First-principles data

As measured, CaAgP (P-62m) has a = 7.043, c = 4.161 Å (hexagonal ordered-Fe2P type, 300 K, powder XRD). According to PBEsol, CaAgP [P-62m, No. 189] has a unit-cell edge length a of 6.930 angstrom and a length of lattice vector c of 4.145 angstrom.
Experiment gives TiAs (P63/mmc) a = 3.64, c = 6.15 Å (β, NiAs type). According to PBEsol, NiAs-type TiAs [P63/mmc, No. 194] has a unit-cell edge length a of 3.615 angstrom, a length of lattice vector c of 6.062 angstrom, a ρ of 5.945 g/cm³, an average nearest-neighbor distance ⟨dNN⟩ of 2.579 angstrom and a separation of the closest pair of atoms of 2.579 angstrom.
At the PBEsol level, Ge on the As site in Na2Mn2AsSb [P4mm, No. 99] (on 1 of 4 sublattice sites) shows a unit-cell edge length a of 4.128 angstrom, a length of lattice vector c of 7.324 angstrom, a mean dopant-site bond length (CN = 4) of 2.501 angstrom and a ΔV_atom/V_atom of -0.463 %.
At the PBEsol level, Bi on the Te site in Ge2SeTe [Cm, No. 8] (25% bismuth, -1% biaxial epitaxial strain on (010), i.e. {11-20} referred to the hexagonal parent cell) shows a unit-cell edge length a of 7.115 angstrom, a b of 4.045 angstrom, a length of lattice vector c of 6.908 angstrom, a mean dopant-site bond length (CN = 6) of 2.914 angstrom and a ΔV_atom/V_atom of -0.278 %.
At the PBE+D3(BJ) level, Cl on the S site (next to 3 Zr) in ZrMoS4 [P-6m2, No. 187] (on 1 of 16 sublattice sites) shows a unit-cell edge length a of 3.328 angstrom, a length of lattice vector c of 12.10 angstrom, a mean dopant-site bond length (CN = 3) of 2.617 angstrom and a ΔV_atom/V_atom of 0.130 %.
At the PBE level, Ce on the Si site (site 2 of 2) in alpha-Si3N4 [P31c, No. 159] (on 1 of 12 sublattice sites) shows a unit-cell edge length a of 8.036 angstrom, a length of lattice vector c of 5.700 angstrom, a mean dopant-site bond length (CN = 4) of 2.162 angstrom and a ΔV_atom/V_atom of 6.378 %.
When MnBi2Te4 (R-3m) is measured, a = 4.309, c = 40.679 Å (10 K, neutron powder diffraction). According to PBE+D3(BJ), MnBi2Te4 [R-3m] (remark: not the ground state) has a unit-cell edge length a of 4.280 angstrom, a length of lattice vector c of 40.42 angstrom, a ρ of 7.639 g/cm³, an average nearest-neighbor distance ⟨dNN⟩ of 2.973 angstrom and an avg. interlayer spacing of 13.47 angstrom.
At the PBEsol level, MgZnO2 [P4/mmm, No. 123] shows a unit-cell edge length a of 3.002 angstrom, a length of lattice vector c of 4.237 angstrom, a ρ of 5.292 g/cm³, an average nearest-neighbor distance ⟨dNN⟩ of 2.118 angstrom and a separation of the closest pair of atoms of 2.118 angstrom.
At the PBEsol level, Se on the As site in löllingite-type RuAs2 (on 1 of 16 sublattice sites) shows a unit-cell edge length a of 5.432 angstrom, a b of 6.160 angstrom, a length of lattice vector c of 2.983 angstrom, a mean dopant-site bond length (CN = 4) of 2.479 angstrom and a ΔV_atom/V_atom of 0.376 %.
Experiment gives ScRh3B (Pm-3m) a = 4.078 Å (diffraction). At the PBE level, ScRh3B [Pm-3m, No. 221] shows a unit-cell edge length a of 4.126 angstrom.
At the r2SCAN level, Mg on the In site (site 1 of 2) in In2Ga2AlP5 [Cm, No. 8] (on 1 of 6 sublattice sites) shows a unit-cell edge length a of 13.20 angstrom, a b of 3.942 angstrom, a length of lattice vector c of 9.784 angstrom, a mean dopant-site bond length (CN = 4) of 2.503 angstrom and a ΔV_atom/V_atom of -0.468 %.
At the r2SCAN level, Bi on the Sn site in SnSi2 [I-4m2, No. 119] (on 1 of 10 sublattice sites) shows a unit-cell edge length a of 4.119 angstrom, a length of lattice vector c of 17.54 angstrom, a mean dopant-site bond length (CN = 4) of 2.686 angstrom and a ΔV_atom/V_atom of 0.738 %.
At the r2SCAN level, B substituting for N (next to 2 Hf and 4 Zr) in HfZrN2 [P4/mmm] (1 in 16) shows a unit-cell edge length a of 3.231 angstrom, a length of lattice vector c of 4.568 angstrom, a mean dopant-site bond length (CN = 6) of 2.280 angstrom and a ΔV_atom/V_atom of 1.244 %.
At the r2SCAN level, Na on the K site in KPd2O3 [R-3m, No. 166] (on 1 of 8 sublattice sites) shows a unit-cell edge length a of 6.121 angstrom, a length of lattice vector c of 18.20 angstrom, a mean dopant-site bond length (CN = 6) of 2.635 angstrom and a ΔV_atom/V_atom of -1.182 %.
According to PBE, Ga on the C site in LiC [Immm, No. 71] (-1.5% (100) epitaxial strain, dopant fraction 1/16) has a unit-cell edge length a of 3.739 angstrom, a b of 4.757 angstrom, a length of lattice vector c of 5.286 angstrom, an average distance from the impurity site to its closest neighbour of 1.822 angstrom and a ΔV_atom/V_atom of 2.593 %.
According to r2SCAN, Hg on the Ga site in CuAu-ordered Ga2PAs (with 5% mercury) has a unit-cell edge length a of 3.940 angstrom, a length of lattice vector c of 5.577 angstrom, a mean dopant-site bond length (CN = 4) of 2.543 angstrom and a ΔV_atom/V_atom of 0.890 %.
According to PBEsol, Pb substituting for Bi in rhombohedral BiFeO3 [R3c] (1 in 6) has a unit-cell edge length a of 5.523 angstrom, a mean dopant-site bond length (CN = 6) of 2.529 angstrom and a ΔV_atom/V_atom of -1.337 %.
At the PBE level, a (010) film of BaScGeSi (about 8 Å thick (on the ordered crystal's own axes)) shows a unit-cell edge length a of 3.868 angstrom, a b of 13.18 angstrom, an average nearest-neighbor distance ⟨dNN⟩ of 2.753 angstrom and a separation of the outermost nuclei along the surface normal of 6.927 angstrom.
According to PBE, TaW2N3 [P-6m2] has a unit-cell edge length a of 2.903 angstrom and a length of lattice vector c of 8.680 angstrom.
According to LDA, Sn2GeSi5 [Pm, No. 6] has a unit-cell edge length a of 6.960 angstrom, a b of 4.019 angstrom and a length of lattice vector c of 6.997 angstrom.
Experimentally, GaN (F-43m) has a = 4.5 Å (cubic). According to PBEsol, zinc-blende GaN [F-43m, No. 216] has a unit-cell edge length a of 4.497 angstrom.
According to PBEsol, Al on the Si site in Mg2HfSiAs4 [I-4, No. 82] (on 1 of 4 sublattice sites) has a unit-cell edge length a of 5.895 angstrom, a length of lattice vector c of 11.75 angstrom, a mean dopant-site bond length (CN = 4) of 2.455 angstrom and a ΔV_atom/V_atom of 0.650 %.
According to PBE, Sc on the Ti site in TiSi5C6 [P3m1, No. 156] (on 1 of 4 sublattice sites) has a unit-cell edge length a of 3.143 angstrom, a length of lattice vector c of 15.58 angstrom, a mean dopant-site bond length (CN = 4) of 2.129 angstrom and a ΔV_atom/V_atom of 0.923 %.
According to PBE, Cu on the Ni site in Ni2B [I4/mcm, No. 140] (on 1 of 16 sublattice sites) has a unit-cell edge length a of 4.985 angstrom, a length of lattice vector c of 4.271 angstrom, a mean dopant-site bond length (CN = 15) of 2.489 angstrom and a ΔV_atom/V_atom of 0.552 %.